Simulation summary

| compound | experiment | method | V/N [Å3/atom] |
|---|---|---|---|
| alpha-tantalum hemicarbide | volume = 13.77 Å³/atom (293 K, diffraction) | DFT-LDA | 13.5 |